Simulation summary

The (110) surface of fluorite-type PtAl2 in Fm-3m (16.8 Å film) was studied in PBE, where its ⟨dNN⟩ equals 2.548 angstrom, its slab thickness between the outermost nuclei equals 14.59 angstrom and its shortest interatomic distance equals 2.522 angstrom.
C15 NaAu2 was studied in PBE, where its a-axis lattice constant equals 7.973 angstrom. Experiment gives it a = 7.81 Å (Cu2Mg type (C15)).
a rhombohedral sodium niobate(11-20) slab in #161 (film 8.2 angstroms in thickness) was studied in PBE, where its electron affinity χ equals 4.25 eV.
Within r2SCAN, the (100) surface of CaCu2Si2 in I4/mmm (4.1 Å film) is found to have a workfunction of 3.82 eV.
a rock-salt barium sulfide(110) slab (film 20.2 angstroms in thickness) was studied in PBE, where its calculated Eg (direct) equals 1.702 eV. Experiment gives bulk BaS (NaCl structure, Fm-3m) a smallest direct gap of 3.94 eV (2 K, at X).
Within r2SCAN+D3(BJ), half-Heusler LiCdP is found to have a calculated band-gap energy of 1.00 eV. As measured, it has a band gap of 1.3 eV (half-Heusler).
The (11-20) surface of Sr2Ag2AsPb in P-6m2 (4.7 Å film) was studied in MACE-MPA-0 (machine-learned potential), where its specific surface energy equals 0.57 J/m².
Within PBEsol, an ordered Ba0.5Ca0.5F2(11-20) slab in #166 (film 6.2 angstroms in thickness) is found to have an electron affinity χ of 0.88 eV.
ordered W0.125Mo0.875N in #25 was studied in r2SCAN, where its DOS near EF (about ±0.4 eV) equals 0.379 states/eV per atom.
The (11-20) surface of PtSeTe in P3m1 (3.9 Å film) was studied in PBEsol, where its electron affinity χ equals 4.06 eV.
A sheet of SnO in Pmn21 (3 layers) was studied in PBE+D3(BJ), where its energy of cleavage equals 0.42 J/m².
Within PBE, substitutional As on the N site (As_N) (next to 3 Ga and 1 Sc) in Ga2ScN3 in #186 (1 out of 24) is found to have an a-axis lattice constant of 3.347 angstrom, a c-axis length of 16.17 angstrom, an average distance from the dopant site to its 4 nearest neighbors of 2.399 angstrom and a change in cell volume per atom of 2.849 %.
Within PBE, a (10-10) slab of tantalum nitride (roughly 8 Å in thickness, outermost Ta sites occupied by Mo) is found to have a workfunction of 4.09 eV.
Within PBE, the (110) surface of Ca4ZnO5 in I4/m (21.1 Å film) is found to have a valence band maximum below the vacuum level of 3.61 eV.
KAgIn2Se4 in I-4 was studied in PBEsol (remark: doubtful: it relaxed to a cell whose proportions differ from the given one's by over 8%), where its mean atomic volume equals 30.0 A^3/atom.
Within PW91, a W4Cr(0001) slab in #166 (film 13.5 angstroms in thickness) is found to have a DOS near EF (about ±0.2 eV) of 0.718 states/eV per atom.
A nanosheet of niobium disulfide in #166 (1-layer-thick film) was studied in PBE+D3(BJ), where its ⟨dNN⟩ equals 2.472 angstrom, its out-of-plane distance between the outermost atoms equals 3.099 angstrom and its a-axis lattice constant equals 3.336 angstrom.
Within WC, Sr2CoMnO5 in P4/mmm is found to have a net magnetization of 0.62 μB/atom.
TiTaNbC3 in #44 was studied in MACE-MPA-0 (machine-learned potential), where its mean atomic volume equals 10.9 A^3/atom.
Mo3Se5S in #8 was studied in GFN1-xTB (tight binding) (remark: doubtful: it relaxed to a cell whose proportions differ from the given one's by over 8%), where its conduction-band effective mass equals 0.95 m0.
an AgAl3(010) slab in #166 (film 5.8 angstroms in thickness) was studied in PET-OMat-S (machine-learned potential), where its specific surface energy equals 0.83 J/m².
Zn substituting for Al (site 2 of 2) in InAl2As3 in P3m1 (1 in 8) was studied in PW91 (remark: doubtful: it includes the strain energy of another functional's geometry), where its substitution energy equals 1.05 eV.
Within PBEsol+D3, a CsCl-type rubidium chloride(110) slab (film 16.5 angstroms in thickness) is found to have a calculated Eg (direct) of 4.715 eV. In the lab, bulk RbCl (Fm-3m) shows a band gap of 8.3 eV.
Within MACE-MPA-0+D3(BJ) (machine-learned potential), the (100) surface of rutile SnO2 in P42/mnm (4.8 Å film) is found to have a specific surface energy of 1.41 J/m².
Within LAK, La3Co4Sn13 in Pm-3n (remark: doubtful) is found to have a DOS near EF (about ±0.4 eV) of 0.337 states/eV per atom.
Within LDA, an ordered Ge0.25Si0.75O2(010) slab in #71 (film 9.0 angstroms in thickness) is found to have a valence band maximum below the vacuum level of 8.07 eV.
a wurtzite aluminum nitride(10-10) slab (film 8.1 angstroms in thickness) was studied in HSE06@PBE, where its valence band maximum below the vacuum level equals 6.54 eV. Experiment gives AlN (P63mc) an ionisation energy of 9.5 eV (air-exposed epitaxial film, unchanged after sputter and anneal, synchrotron ARUPS).
Within PBE+D3(BJ), a nanosheet of ordered GaSe0.5S0.5 in #12 (1-layer-thick film) is found to have an energy of cleavage of 0.29 J/m².
a tantala(010) slab in #65 (film 6.6 angstroms in thickness) was studied in PBE0@PBE, where its valence band maximum below the vacuum level equals 7.24 eV.
A (110) slab of PdHg (ca. 11 Å thick) was studied in WC, where its workfunction equals 4.55 eV.
a zinc-blende cadmium telluride(110) slab (film 13.6 angstroms in thickness) was studied in revPBE+D3, where its valence band maximum below the vacuum level equals 5.11 eV. In experiments on the (110) surface of CdTe (F-43m), the ionisation energy is 5.78 eV ((110) face).
copper in #225 was studied in PBE+D3, where its DOS near EF (about ±0.4 eV) equals 0.283 states/eV per atom.